According to DFT (PBE), ZnSe (-4.5% (001) biaxial strain) has an energy relative to the unstrained cell of 24.71 meV/atom and a mean in-plane stress, positive in tension of -3.824 GPa.
According to PET-OMat-S (machine-learned potential), NbRuO4 (space group No. 65) (remark: without LO-TO splitting) has a top optical phonon of 643 cm-1.
At the DFT (r2SCAN) level, GaAlB4N6 (space group No. 6) (biaxially strained by -3% in the (001) plane, cell otherwise fixed) shows an energy relative to the unstrained cell of 32.24 meV/atom and a mean in-plane stress, positive in tension of -23.93 GPa.
At the DFT (PBE) level, AlGaAsSb (space group No. 25) (-2% (001) biaxial strain) shows an energy relative to the unstrained cell of 6.414 meV/atom and a mean in-plane stress, positive in tension of -1.926 GPa.
According to GFN1-xTB (tight binding), ordered Sn0.1Si0.4Ge0.5 (space group No. 119) has a volume of 24.0 Å³/atom.
At the PBE+U level, CrCuC2O6 (space group No. 148) shows a volume of 9.9 Å³/atom.
According to HSE06@PBE, ordered Ge1.5Si1.5N4 (space group No. 6) (+0.5% [001] uniaxial strain) has a calculated smallest direct gap of 4.723 eV.
At the DFT (PBE) level, OsBC (space group No. 187) (at the lattice parameters of MnBC) shows a mean distance to the nearest neighbour of 1.884 Å and a mean distance from the Os site to its 12 nearest neighbours of 2.449 Å.
According to DFT (PBEsol), Ir2RuW (space group No. 25) (+2% [001] uniaxial strain) has a lattice constant a of 2.723 Å, a lattice constant b of 4.330 Å, a lattice constant c of 4.858 Å, a density of 19.40 g/cm³, a mean distance to the nearest neighbour of 2.682 Å and a shortest distance from Ir to its first shell of neighbours of 2.666 Å.
According to DFT (r2SCAN), Sn2SbI (space group No. 187) has a density of states within about 0.2 eV of the Fermi level of 0.138 states/eV per atom, a Poisson's ratio (Hill average) of 0.297, a longitudinal speed of sound in a polycrystal of 3.007 km/s, a transverse speed of sound in a polycrystal of 1.617 km/s and an elastic Debye temperature of 165.5 K.
At the HSEsol level, ScGaO3 (space group Cm) (on the lattice of InGaO3) shows a calculated smallest direct gap of 4.405 eV.
According to rVV10, InTiP2 (space group No. 123) has a calculated band gap of 0.00 eV.
According to DFT (PBEsol), PtRuCo2Si8 (space group No. 25) has a density of states within about 0.4 eV of the Fermi level of 0.397 states/eV per atom.
According to DFT (r2SCAN), W2CuLi2O8 (space group No. 2) (+3% [100] uniaxial strain) has a largest spin moment on one atom of 0.663 μB. Measurements on unstrained W2CuLi2O8 (P-1) find an ordered moment of 0.65 μB (for Cu, 1.5 K, neutron powder diffraction).
At the DFT (PBEsol) level, alpha-FeBiO3 (+3.6% (0001) biaxial strain) shows a hole mass (harmonic mean over directions) of 4.558 m_e, a largest spin moment on one atom of 3.501 μB, an energy relative to the unstrained cell of 28.79 meV/atom and a mean in-plane stress, positive in tension of 10.17 GPa. When FeBiO3 (R3c) is measured, the ordered moment is 3.9 μB (for Fe, give or take 0.2, including the spin that spreads onto neighbouring oxygen, at 5 K, by inelastic neutron scattering, on a single crystal).
According to DFT (LDA), TaRuCN (space group P4/mmm) (on the lattice of TaNbCN) has a density of states within about 0.2 eV of the Fermi level of 0.705 states/eV per atom and a mean Fermi velocity of 3.707 10⁵ m/s.